With GW (G₀W₀@PBE), we obtain for ordered In0.5Ga0.5N in No. 160 a calculated electronic band gap of 0.8 eV. In the lab, In0.5Ga0.5N (alloy, wurtzite, P63mc) shows a band gap of 1.75 eV (film, 295 K, optical absorption).
Calculations on BaMg2Bi2 in No. 164 (with the lattice vectors of BaMg2Sb2) with revPBE yield a calculated electronic band gap of 0.7 eV.
Calculations on CaC2 in P-1 (started as P-1 (form 1)) with r²SCAN yield a calculated electronic band gap of 1.8 eV.
With HSE06@PBE, we obtain for hexagonal La2O2S a calculated electronic band gap of 4.3 eV.